We ran DFT-r2SCAN on ordered Ga0.8Al0.2P (11-20) (R3m) (7.7 Å thick) and found that its IP is 5.69 eV. We ran DFT-PBEsol on the (11-20) surface of α-GeTe (R3m) (4.2 Å film) and found that its IP is 4.46 eV. When a nanosheet of β-gallium(II) sulfide (3 layers thick) is calculated with vdW-DF2, the IP is 6.13 eV. Experimentally, GaS (P63/mmc) has an ionisation energy of 6.5 eV (ultraviolet photoemission in ultrahigh vacuum). We ran DFT-PBEsol on ordered Mg0.5Cd0.5Te (110) (I-42d) (4.6 Å thick) and found that its IP is 5.68 eV. We ran DFT-r2SCAN on zinc-blende aluminum phosphide (110) (F-43m) (7.7 Å thick) and found that its IP is 6.03 eV. When a nanosheet of ordered Bi2S0.5Se1.5Te (C2/m) (2 layers thick) is calculated with PBE0@PBE, the IP is 5.68 eV. When a nanosheet of ScSbSTe2 is calculated with DFT-PBE (remark: doubtful), the IP is 4.46 eV. We ran SCAN on a neutral V_Se center in a sheet of GaTlSSe (cell size N_atoms = 36) (remark: doubtful) and found that its IP is 5.75 eV. When Li4PH (001) (I41/a) (12.1 Å thick) is calculated with WC, the IP is 3.37 eV. When a nanosheet of SnSb2Te4 is calculated with DFT-r2SCAN, the IP is 4.99 eV. When ordered Sn0.2Ge0.8Se0.2Te0.8 (11-20) (R3m) (4.2 Å thick) is calculated with DFT (LDA), the IP is 5.00 eV. We ran DFT-HSE06 on the (110) surface of SnPbS2 (P4/mmm) (8.8 Å film) and found that its IP is 3.89 eV. We ran BLYP+D3 on a nanosheet of ZnPS3 (C2/m) (1-layer slab) and found that its IP is 5.74 eV. When beta-silicon nitride (0001) (P63/m) (4.4 Å thick) is calculated with DFT-r2SCAN, the IP is 6.02 eV. We ran HSE06@PBE on wurtzite silicon carbide (10-10) (5.4 Å film with H-terminated surfaces) and found that its IP is 5.69 eV. When a film, in (001) orientation, of sodium thiophosphate (Na3PS4) (film thickness ~14 Å, plane indexed on the ordered lattice) is calculated with WC, the IP is 5.72 eV. We ran DFT-HSE06 on a neutral Te-on-S antisite in a sheet of MoSTe (36-atom cell) (remark: doubtful) and found that its IP is 4.94 eV. When chalcopyrite copper gallium diselenide (110) (I-42d) (8.0 Å thick) is calculated with HSE06+D3(BJ), the IP is 5.87 eV. When a Bi_Ti center in a sheet of ordered Zr0.5Ti0.5PCl (site fraction 1/6) is calculated with DFT (LDA) (remark: doubtful), the IP is 5.77 eV. When GdKOSe (11-20) (R3m) (7.7 Å thick) is calculated with DFT-PBE, the IP is 4.38 eV. When ordered Cd0.25Zn0.75S0.5Se0.5 (11-20) (P3m1) (10.0 Å thick) is calculated with PBE0@PBE, the IP is 6.77 eV. We ran PW91 on Li2HOI (001) (Pnma) (13.0 Å thick) and found that its IP is 5.85 eV. We ran DFT-PBEsol on the (11-20) surface of Al5PAs4 (R3m) (4.0 Å film) and found that its IP is 5.73 eV. We ran r2SCAN+D3(BJ) on a sheet of Hf2ZrTiN4Br4 (Fmm2) (2 layers) (remark: doubtful) and found that its IP is 6.67 eV. We ran DFT (LDA) on the (100) facet of zirconia (ZrO2) (P42/nmc) (9.0 Å thick) and found that its IP is 5.46 eV. We ran PBE+D3 on a film, in (100) orientation, of barium hydride chloride (BaHCl) (about 9 Å thick, with calcium in place of the outermost barium) and found that its IP is 5.99 eV. When the (11-20) surface of YLuO3 (P3m1) (3.6 Å film) is calculated with DFT-PBEsol, the IP is 4.71 eV. When a (110) film of TiO2 (about 8 Å thick) is calculated with DFT-PBEsol, the IP is 6.96 eV. When a nanosheet of ordered Al0.5Ga0.5Cl3 is calculated with DFT-r2SCAN, the IP is 8.30 eV. We ran DFT-PBEsol on AlGaInAs3 (11-20) (P3m1) (4.1 Å thick) and found that its IP is 5.35 eV. When a nanosheet of BiSb3Se2Te4 (Cm) (2 layers thick) is calculated with PBE0@PBE (remark: doubtful), the IP is 5.14 eV. When a sheet of In2SeS (P63mc) (1 layer) is calculated with PBE+D3(BJ) (remark: doubtful), the IP is 6.30 eV.